orthorhombic Pd6AgAl2 (space group Fmmm, no. 69) by SCAN+rVV10 → volume 15 Å³ per atom
orthorhombic ordered Bi2Te1.5S1.5 (space group Pmn2_1, no. 31) by r2SCAN+D3(BJ) → volume 31 Å³ per atom
V3FeN (space group Cmcm) by HISS → volume 11 Å³ per atom
tetragonal Sc4CuAuAg6 (space group I4mm, no. 107) by r2SCAN → volume 18 Å³ per atom
orthorhombic ordered Hf0.75Ti0.25S (space group Fmm2, no. 42) by r2SCAN → volume 17 Å³ per atom
cubic Lu2Ge2O7 by PBEsol → volume 11 Å³ per atom; vs lab value: Lu2Ge2O7 (P41212): volume 12.43 Å³/atom (diffraction)
rhombohedral Cu2MoBr6 (space group R-3, no. 148) by rVV10 → volume 26 Å³ per atom
tetragonal Sm2Fe2O3Se2 (space group I4/mmm, no. 139) by CHGNet 0.3.0 (machine-learned potential) → volume 17 Å³ per atom
hexagonal Hf3O (space group P6_322, no. 182) by MACE-MPA-0 (machine-learned potential) → volume 17 Å³ per atom
orthorhombic ZrTi2Ir2RhIn3 (space group Amm2, no. 38) by PBEsol → volume 17 Å³ per atom
trigonal InAl3As2Sb2 (space group P3m1, no. 156) by HSE06 → volume 27 Å³ per atom
orthorhombic Hf6Fe5Co (space group Immm, no. 71) by PBEsol → volume 15 Å³ per atom